DFT results

crystal & symmetry & system & theory & volume [Å³/atom] & measured \\
\hline
cubic ordered Rb0.5K0.5Au & Fm-3m & at 4 GPa & PBE & 28.6 & - \\
tetragonal LiTaO3 & P4/mbm & - & PBE & 11.6 & LiTaO3 (R3c): volume = 10.56 Å³/atom (diffraction) \\